Simulation summary

With r2SCAN+U, we obtain for monoclinic V₇O₁₅ (C2/m) an E_f of -2.35 eV/atom.

With HSE06, we obtain for KLiSO4 (I-4) a volume per atom of 14.7 Å^3/atom. As measured, KLiSO4 (P63) has a volume of 14.12 Å³/atom (diffraction).

Calculations on rhombohedral ZrNCl (R3̄m) with r2SCAN yield an E_f of -2.12 eV/atom.

Calculations on Sr2FeO3Br (P4/nmm) with r2SCAN yield a magnetic moment of 0.00 μ_B/atom.

Calculations on IrZnGa (Fdd2) with r2SCAN yield a ħω_p (minimum over directions) of 1.52 eV, a plasma frequency maximized over polarization directions of 2.01 eV, a √⟨v_F²⟩ of 4.00 10⁵ m/s, a bulk resistivity times mean free path, ρ0λ of 81.1 10⁻¹⁶ Ω m², a ρλ along the best axis of 80.3 10⁻¹⁶ Ω m² and a highest ρλ among the transport axes of 82.5 10⁻¹⁶ Ω m².

Calculations on MnBr3 (P-31m) with r2SCAN yield a volume per atom of 30.8 Å^3/atom.

Calculations on trigonal Ba₄Nb₂O₉ (P3̄m1) with HSE06 yield a calculated minimum direct band gap of 4.60 eV, a ρ_calc of 5.77 g/cm3 and an energy relative to the most stable decomposition products of 37 meV/atom.

With r2SCAN, we obtain for tetragonal RbFeBr₃ (I4/mmm) a volume magnetization μ0M of 0.00 T.

With r2SCAN, we obtain for orthorhombic Na₂FeON (I2₁2₁2₁) a ρ_calc of 3.46 g/cm3, an energy relative to the most stable decomposition products of 118 meV/atom and an energy of cohesion of 3.66 eV/atom.

Calculations on tetragonal Mn₂WO₅ (I4₁/amd) with r2SCAN+U yield a ρ_calc of 5.38 g/cm3 and an energy relative to the most stable decomposition products of 143 meV/atom.

Calculations on tetragonal LaZn₂Ga₂ (I4/mmm) (compare: mixture) with RPBE against the same mixture yield a ΔE_RPBE vs. competing-phase mixture of -19 meV/atom.

With optB86b-vdW, we obtain for Au4P2S6 (C2) a magnetic moment of 0.00 μ_B/atom.

With r2SCAN, we obtain for Sr2CO4 (Pnma) a calculated minimum direct band gap of 6.02 eV.

With HSE06, we obtain for triclinic Ba₄TiSi₃O₁₂ (P1) an E_f of -3.10 eV/atom.

Calculations on orthorhombic Ag₂Hg₃S₄ (I222) with r2SCAN yield a ρ_calc of 6.81 g/cm3, an energy relative to the most stable decomposition products of 43 meV/atom and an energy of cohesion of 2.26 eV/atom.

Calculations on tetragonal SrSiAs₂ (I4̄2d) with r2SCAN+rVV10 yield a magnetic moment of 0.00 μ_B/atom.